| compound | symmetry | system | experimental value | theory | remark | result |
|---|---|---|---|---|---|---|
| SnSb | P4/mmm | - | SnSb (Fm-3m): volume = 28.79 Å³/atom (diffraction) | DFT-PBE | - | volume 29.7 Å³/atom |
| Co2PtMn | Pmmm | - | - | DFT-PBE | not the ground state | density of states within about 0.2 eV of the Fermi level 1.548 states/eV per atom; mean Fermi velocity 2.242 10⁵ m/s; spin polarisation near the Fermi level 2.92 %; largest spin moment on one atom 1.553 μB |
| Sn3Si2 | R3m | - | - | DFT-PBE | doubtful | density of states within about 0.2 eV of the Fermi level 0.126 states/eV per atom |
| 1T-HfSe2 | P-3m1, no. 164 | (0001)-plane biaxial strain: +1.5%, cell clamped out of plane | - | PBE+D3(BJ) | - | energy relative to the unstrained cell 3.936 meV/atom; mean in-plane stress, positive in tension 2.042 GPa |
| CaNa3Se4Y | P-43m, no. 215 | - | - | GW (G0W0@PBE) | - | calculated band gap 3.94 eV |
| dhcp Al | - | - | - | EAM (force field) | without LO-TO splitting | top optical phonon 284 cm-1 |
| CdSSeZn | P3m1, no. 156 | - | - | DFT-PBE | without LO-TO splitting | top optical phonon 281 cm-1 |
| NiPSc | F-43m, no. 216 | - | - | MACE-MPA-0 (machine-learned potential) | - | volume 15.0 Å³/atom |
| NaNbO6Sb2 | P4mm, no. 99 | pressure: 2 GPa | - | optB86b-vdW | - | mean electron mass 0.57 m_e |
| CuS3SeTeY3 | P-6, no. 174 | - | - | DFT-PBE | doubtful | hole mass (harmonic mean over directions) 2.081 m_e |
| CaMg | Pm-3m | - | - | DFT-PBEsol | - | calculated band gap 0.00 eV |
| Se6SnTiW | Cm, no. 8 | - | - | DFT-HSE06 | - | calculated band gap 0.00 eV |